Calculated properties

According to DFT-PBE, cubic perovskite sodium niobate has a mean atomic volume of 13 Å³ per atom. Measurements on it find a volume of 12.24 Å³/atom (diffraction). At the DFT-PBEsol level, Au3In in Fm-3m shows a mean atomic volume of 18 Å³ per atom. Measurements on Au3In (Pmmn) find a volume of 17.98 Å³/atom (diffraction). At the PET-OMAD-S (machine-learned potential) level, PbSi5Ge5C in Cm shows a mean atomic volume of 21 Å³ per atom. According to MACE-MPA-0+D3(BJ) (machine-learned potential), BiTeCl in P63mc (+1.5% uniaxial strain along [0001]) has a mean atomic volume of 33 Å³ per atom. At the rVV10 level, W3MoTe8 in P-6m2 shows a mean atomic volume of 27 Å³ per atom. According to MACE-MPA-0 (machine-learned potential), SnZnO2 in Pm has a mean atomic volume of 15 Å³ per atom. At the PET-OMat-S (machine-learned potential) level, rock salt yttrium phosphide shows a mean atomic volume of 23 Å³ per atom. Experimentally, YP (Fm-3m) has a volume of 22.57 Å³/atom (diffraction). According to DFT-PBEsol, Sr2TiNbO6 in P4/mmm (+1.2% strain applied along the [001] axis) has a mean atomic volume of 13 Å³ per atom. According to MACE-MPA-0 (machine-learned potential), willemite-II silicon nitride has a mean atomic volume of 10 Å³ per atom. In the lab, Si3N4 (P63/m) shows a volume of 10.39 Å³/atom (150 K, diffraction). According to optB88-vdW, InGaPSb in R3m has a mean atomic volume of 29 Å³ per atom. At the PET-OMat-S (machine-learned potential) level, Cr2Mn2C in P4/mmm shows a mean atomic volume of 11 Å³ per atom. According to EAM (force field), nickel (Ni) in P63/mmc (initialized in the P63/mmc phase) has a mean atomic volume of 11 Å³ per atom. As measured, Ni (Fm-3m) has a volume of 10.94 Å³/atom (293 K, diffraction). According to DFT-PBEsol, TiHfSi in P63/mmc (biaxial ε_∥ = +1.2%, (0001) plane) has a mean atomic volume of 16 Å³ per atom. According to PET-OMAD-S+D3(BJ) (machine-learned potential), MgSbSe3 in R-3 has a mean atomic volume of 24 Å³ per atom. According to CHGNet 0.3.0 (machine-learned potential), Fe2CoMn in R3m (biaxial ε_∥ = -0.5%, (0001) plane) has a mean atomic volume of 11 Å³ per atom. At the MACE-MPA-0 (machine-learned potential) level, MnBC in P-6m2 shows a mean atomic volume of 8 Å³ per atom.